Simulation summary

crystal & space group & theory & r2SCAN volume at room temperature including vibrational effects [Å³/atom] & lab value \\
\hline
cubic In$_4$SbAs$_3$ & P$\bar{4}$3m & r2SCAN+rVV10, at 300 K with vibrations & 29.88 & - \\
cubic Li$_{11}$NaP$_4$ & Pm$\bar{3}$m & r2SCAN+rVV10, at 300 K with vibrations & 14.08 & - \\
cubic InBaO$_3$ & Pm$\bar{3}$m & r2SCAN, at 300 K with vibrations & 15.42 & - \\
Sc4SnS8 & C2/m & r2SCAN, at 300 K with vibrations & 22.63 & - \\
orthorhombic ordered Ba0.5Ca0.5LaOF3 & Pmma & r2SCAN, at 300 K with vibrations & 16.58 & - \\
TbReCo & Cmcm & r2SCAN, at 300 K with vibrations & 17.33 & - \\
Nd2Zn6Ge3 & P-62m & r2SCAN, at 300 K with vibrations & 18.85 & volume = 18.75 Å³/atom (diffraction) \\
orthorhombic TbB$_3$O$_6$ & Ibam & r2SCAN, at 300 K with vibrations & 9.94 & TbB3O6 (C2/c): volume = 9.72 Å³/atom (293 K, diffraction) \\
ZrW2N4 & Pbcn & r2SCAN, at 300 K with vibrations & 11.44 & - \\
monoclinic Ca$_4$LuO$_{10}$B$_3$ & Cm & r2SCAN, at 300 K with vibrations & 12.34 & - \\
γ-Y$_2$Si$_2$O$_7$ & - & r2SCAN, at 300 K with vibrations & 12.97 & Y2Si2O7 (C2/m): volume = 12.91 Å³/atom (100 K, diffraction) \\
orthorhombic Al$_6$Ca$_3$LiO$_{12}$ & Cmm2 & r2SCAN, at 300 K with vibrations & 16.78 & - \\
rhombohedral Ga$_2$ZnLi$_4$ & R3m & r2SCAN, at 300 K with vibrations & 15.08 & - \\
tetragonal HfGeO$_4$ & I4$_1$/amd & r2SCAN, at 300 K with vibrations & 11.68 & HfGeO4 (I41/a): volume = 10.34 Å³/atom (diffraction) \\
cubic Zn$_3$Ag$_6$Cu$_2$Si$_2$ & I$\bar{4}$3m & r2SCAN, at 300 K with vibrations & 15.40 & - \\
NaN3 & R-3m & r2SCAN, at 300 K with vibrations & 14.90 & - \\
Ca3MgAl6O12 & R3m & r2SCAN, at 300 K with vibrations & 15.90 & - \\
tetragonal Sn$_3$Cd$_2$Cu$_{13}$ & I$\bar{4}$m2 & r2SCAN, at 300 K with vibrations & 14.48 & - \\
rhombohedral Os$_4$ReZr$_5$ & R$\bar{3}$m & r2SCAN, at 300 K with vibrations & 17.68 & - \\
rhombohedral ThNF & R$\bar{3}$m & r2SCAN, at 300 K with vibrations & 15.89 & - \\
tetragonal Al$_2$ZnS$_4$ & I$\bar{4}$ & r2SCAN, at 300 K with vibrations & 21.05 & Al2ZnS4 (Fd-3m): volume = 17.88 Å³/atom (diffraction) \\
tetragonal YbBaF$_4$ & I4$_1$/amd & r2SCAN, at 300 K with vibrations & 17.13 & - \\
KErO2 & R-3m & r2SCAN, at 300 K with vibrations & 15.76 & volume = 15.78 Å³/atom (diffraction) \\
monoclinic BeB$_2$O$_4$ & Cc & r2SCAN, at 300 K with vibrations & 7.18 & - \\